Simulation summary

Calculations on LuTl3 in Pm-3m with PET-OMAD-S (machine-learned potential) (remark: without LO-TO splitting) yield a highest zone-center phonon frequency of 98 cm-1.

Calculations on antifluorite Rb2Te in Fm-3m with PET-OMAD-S (machine-learned potential) yield a volume of 50 Å³/atom.

Calculations on TiMoN in P3m1 with PBE yield a formation energy of -0.8 eV/atom.

Calculations on iodargyrite (AgI) (at a pressure of 1 GPa) with PBEsol (remark: without LO-TO splitting) yield a highest zone-center phonon frequency of 132 cm-1. Experiment gives AgI (P63mc) a highest zone-centre phonon of 112 cm⁻¹ (nanostructure, Raman scattering).

With PBEsol on HSE06 bands + SOC, we obtain for zinc-blende CdTe in F-43m (at 1 GPa) an electron mobility at 300 K (mean over directions) of 1320 cm²/(V s) and a hole mobility at 300 K (mean over directions) of 113.4 cm²/(V s). In the lab, CdTe (F-43m) shows a hole mobility of 100 cm²/(V s) (300 K, undoped). In the lab, CdTe (F-43m) at ambient pressure shows an electron mobility of 1050 cm²/(V s) (300 K, low field).

Calculations on ordered Ga0.5In0.5N in P3m1 with optB88-vdW yield a calculated band gap of 0.2 eV. As measured, Ga0.5In0.5N (alloy, wurtzite, P63mc) has a band gap of 1.75 eV (film, 295 K, optical absorption).

Calculations on Nb2AlC MAX phase in P6_3/mmc (ε_[0001] = +2.4%, uniaxial) with PBE yield a calculated band gap of 0.0 eV. Measurements on unstrained Nb2AlC (P63/mmc) find a band gap of 0 eV (a metal, no gap).

Calculations on ScInGaN3 in P3m1 with PET-OMAD-S (machine-learned potential) (remark: without LO-TO splitting) yield a highest zone-center phonon frequency of 620 cm-1.

Calculations on ScCdGe in P63mc with PBE yield a density of states within about 0.2 eV of the Fermi level of 0.463 states/eV per atom.

Calculations on TaW2Nb in F-43m with PET-OMAD-S (machine-learned potential) (remark: without LO-TO splitting) yield a highest zone-center phonon frequency of 228 cm-1.

Calculations on NaN3 in R-3m (-0.8% biaxial strain in the (0001) plane) with PBEsol yield an energy relative to the unstrained cell of 0.387 meV/atom and a mean in-plane stress, positive in tension of -0.312 GPa.

Calculations on LiCu2Zn in Fm-3m with PET-OMAD-S (machine-learned potential) yield a bulk modulus of 92 GPa.

Calculations on NbV in Pm-3m with LDA yield a volume of 15 Å³/atom.

With r2SCAN, we obtain for SrAl2Ga2 in P-3m1 a formation energy of -0.2 eV/atom.

With PBEsol, we obtain for LaZn in Pm-3m (on the lattice of YZn) a mean distance to the nearest neighbour of 3.048 Å and a mean distance from the La site to its 8 nearest neighbours of 3.048 Å.

Calculations on V3HfCN3 in P4mm with PBEsol (remark: without LO-TO splitting) yield a highest zone-center phonon frequency of 683 cm-1.

Calculations on ordered Ga0.5Al0.5N in P4/mmm ((001) biaxial strain, ε = +1.2%) with HSE06@PBE yield a calculated smallest direct gap of 3.140 eV.

Calculations on auricupride (AuCu3) with vdW-DF-cx yield a density of states within about 0.2 eV of the Fermi level of 0.284 states/eV per atom.

Calculations on HfZrTi2N4 in I-4m2 with r2SCAN+SOC yield a density of states within about 0.2 eV of the Fermi level of 0.386 states/eV per atom.

With rev-vdW-DF2, we obtain for SrCAs2 in R-3m a lowest optical phonon at the zone centre (negative if imaginary) of 72.04 cm⁻¹.

With LAK, we obtain for Au2S in Pn-3m a volume of 26 Å³/atom. Experimentally, it has a volume of 21.09 Å³/atom (diffraction).

With PBEsol, we obtain for TiAl3-type NbGa3 a volume of 15 Å³/atom. In the lab, it shows a volume of 15.69 Å³/atom (diffraction).

With mBJ+SOC, we obtain for GeSiC2 in P-4m2 (+1% uniaxial strain along [001], other dimensions held) a mean electron effective mass of 0.33 m_e.

Calculations on fcc Ca in Fm-3m (at a pressure of 6 GPa) with WC yield a calculated band gap of 0.0 eV. Experimentally, Ca (Fm-3m) at ambient pressure has a band gap of 0 eV (a metal, no gap).